Calculated properties

At the DFT (r2SCAN) level, trigonal Al$_3$AsBi$_2$ [P3m1] (remark: without LO-TO splitting) shows a top optical phonon of 348 cm-1.
Measurements on unstrained BN (hexagonal, AA' stacking, P63/mmc) find a highest zone-centre phonon of 1367 cm⁻¹ (infrared spectroscopy). At the DFT (PBE) level, w-BN ((0001) plane strained biaxially by -2.25%, remaining dimensions unchanged) (remark: without LO-TO splitting) shows a top optical phonon of 1144 cm-1.
At the r²SCAN+rVV10 level, cubic Mg$_2$AlTaO$_6$ [Fm$\bar{3}$m] shows a volume of 10.8 Å³/atom.
At the DFT (PBEsol) level, monoclinic Ge$_5$SnN$_8$ [Pm] (remark: doubtful) shows a hole mass (harmonic mean over directions) of 5.545 m_e.